Calculations on InN in F-43m (+2% uniaxial strain along [111]) with PET-OMat-S (machine-learned potential) (remark: without LO-TO splitting) yield a highest optical phonon frequency at Γ of 429 1/cm. Measurements on InN (F-43m) find a highest zone-centre phonon of 457 cm⁻¹ (film, Raman scattering).

Calculations on t-ZrO2 with rigid-ion Morse (force field) (remark: doubtful) yield a volume per atom of 11.0 Å³/atom. Experiment gives it a volume of 11.16 Å³/atom (diffraction).

With GW (G₀W₀@PBE), we obtain for zinc-blende InP in F-43m (-1.5% uniaxial strain along [110]) a theoretical Eg of 1.24 eV. In experiments on unstrained InP (F-43m), the band gap is 1.3 eV (300 K).

With PET-OMat-S (machine-learned potential), we obtain for SnCoCu2Se4 in Fmm2 (at 1.5 GPa) a volume per atom of 22.7 Å³/atom. When SnCoCu2Se4 (I-42m) at ambient pressure is measured, the volume is 22.72 Å³/atom (diffraction).

With PBE+U, we obtain for RhNiCsF6 in Imma a magnetic moment of 0.00 Bohr magnetons per atom.

With SevenNet-l3i5+D3(BJ) (machine-learned potential), we obtain for Zn3SrO4 in R-3m a volume per atom of 11.4 Å³/atom.

With DFT-PBE, we obtain for Au2O3 in Fdd2 a bulk modulus B0 of 83 GPa.

With DFT-PBEsol, we obtain for Pb3SnSe4 in Pm-3m a lattice parameter a of 6.059 Å, a D_calc of 7.884 g/cm3 and a mean nearest-neighbour (NN) spacing of 3.030 Å.

With revPBE, we obtain for BaBF4I in F-43m (remark: doubtful) an orientationally averaged effective hole mass (harmonic average) of 5.314 mₑ.

With DFT-HSE06, we obtain for a nanosheet of ordered W0.5Mo0.5Se2 (+3.6% uniaxial strain in its plane, at right angles to a shortest lattice vector) an E_vac − E_VBM of 5.66 eV.

Calculations on L12 Au3Ni with SCAN (remark: doubtful) yield an average DOS within approximately ±0.2 eV of the Fermi level of 0.658 states/eV per atom and a mean Fermi velocity ⟨vF⟩ of 4.962 10⁵ m/s.

Calculations on rutile MgF2 (-3% uniaxial strain along [100]) with SevenNet-0 (machine-learned potential) yield a volume per atom of 11.2 Å³/atom. Measurements on unstrained MgF2 (P42/mnm) find a volume of 10.88 Å³/atom (diffraction).

With DFT-PBE, we obtain for HfTi2O6 in C2 a lattice parameter a of 10.36 Å, a b lattice parameter of 5.794 Å, a cell parameter along the c axis of 6.461 Å, a D_calc of 3.171 g/cm3, a mean nearest-neighbour (NN) spacing of 1.834 Å and an angle between the a and c axes of the conventional cell of 90.62 deg.

Calculations on Ru2NbTi in P4/mmm with revPBE yield an average DOS within approximately ±0.2 eV of the Fermi level of 0.824 states/eV per atom and a mean Fermi velocity ⟨vF⟩ of 3.299 10⁵ m/s.

Calculations on WNa3N3 in Cc (+1.5% biaxial strain in the (010) plane) with PBE0@PBE yield a theoretical smallest direct gap of 3.473 eV.

Calculations on AgRu in Cmmm (at 9 GPa) with DFT-PBEsol yield a volume per atom of 14.5 Å³/atom.